Simulation summary

half-Heusler ZrPdSn | MACE-MPA-0 (machine-learned potential) | volume: 21.8 Å³/atom; vs lab value: volume = 21.05 Å³/atom (diffraction)
gallium(III) phosphide (R-3m, rhombohedral), (0001) biaxial strain, ε = +2.4% | PBEsol (remark: doubtful) | mean electronic relative permittivity: 12.92 | long-wavelength refractive index (mean over directions): 3.594; vs lab value: unstrained GaP (F-43m): refractive index = 3.31; unstrained GaP (zincblende, F-43m): electronic permittivity = 9.11 (300 K, derived from refractive index data)
MoMn5Ir2 (Amm2, orthorhombic), ε_biax = +1.6% in the (010) plane, all other strains zero | PBE | density of states within about 0.2 eV of the Fermi level: 1.187 states/eV per atom
PtPdNi2Si2 (P3m1) | LDA | energy of formation: -0.54 eV/atom
yttrium oxide chloride, sheet, lattice parameters set to BiOCl values | PBEsol | calculated band gap: 4.99 eV
copper dialuminide (Amm2, orthorhombic), pressure: 1.5 GPa | PBE | calculated band gap: 0.00 eV; vs lab value: CuAl2 (CuAl2 type, I4/mcm) at ambient pressure: band gap = 0 eV (a metal, no gap)
Sr2HfTiO6 (Amm2), -3% uniaxial strain along [010] | PBE | longest distance from O to its first shell of neighbours: 2.095 Å | mean transverse strain: 0.778 %
KScTi2O6 (Amm2, orthorhombic), lattice parameters set to KScZr2O6 values | r²SCAN | calculated band gap: 2.72 eV
Li2FeP2S6 (P312, trigonal), (0001) biaxial strain, ε = +1% | PBEsol | lattice constant a: 6.002 Å | lattice constant c: 6.445 Å | density: 2.676 g/cm³ | mean distance to the nearest neighbour: 2.195 Å | shortest distance from Li to its first shell of neighbours: 2.609 Å | longest distance from Li to its first shell of neighbours: 2.663 Å
GeVCSn (P-4m2) | PET-OMat-S (machine-learned potential) | energy of formation: 0.55 eV/atom
silver aluminium telluride (P-4m2, tetragonal), pressure: 1 GPa | PET-OMat-S (machine-learned potential) | volume: 30.8 Å³/atom; vs lab value: AgAlTe2 (I-42d) at ambient pressure: volume = 29.31 Å³/atom (diffraction)
hafnium zirconate (Cmmm, orthorhombic), applied [100]–[010] shear of +2.25% | GW (G0W0 from PBE) | calculated smallest direct gap: 5.176 eV
Fe4Ni (C2/m), +3% biaxial strain in the (100) plane, other dimensions held | PBE | mean distance to the nearest neighbour: 2.523 Å | shortest distance from Fe to its first shell of neighbours: 2.522 Å | longest distance from Fe to its first shell of neighbours: 2.678 Å
TaVSi4 (P2), -1% biaxial strain in the (100) plane | LDA | density of states within about 0.4 eV of the Fermi level: 0.369 states/eV per atom | mean in-plane stress, positive in tension: -5.123 GPa
SrPbZr2O6 (Pmm2), +0.5% uniaxial strain along [010] | PBEsol | longest distance from O to its first shell of neighbours: 2.223 Å | mean transverse strain: -0.139 %
HfTaNb2Si4 (Pmmm, orthorhombic) | PBE | density: 8.393 g/cm³ | mean distance to the nearest neighbour: 2.618 Å | lattice constant a: 3.625 Å | lattice constant b: 4.716 Å | lattice constant c: 7.610 Å | mean distance from the Nb site to its 12 nearest neighbours: 2.877 Å